First-principles data

At the HSE06 level, orthorhombic GaAsO4 [Cmcm] shows an average volume per atom of 11 Å^3/atom. Experimentally, GaAsO4 (P3121) has a volume of 13.61 Å³/atom (173 K, diffraction).
According to HSE06, tetragonal RbCa2Sb3O10 [P4/mmm] has an average volume per atom of 14 Å^3/atom.
At the r2SCAN level, cubic Mo7Mn intermetallic [Im-3m] shows an average volume per atom of 15 Å^3/atom.
At the r2SCAN+rVV10 level, triclinic (HF)3(NF3) [P1] shows an average volume per atom of 11 Å^3/atom.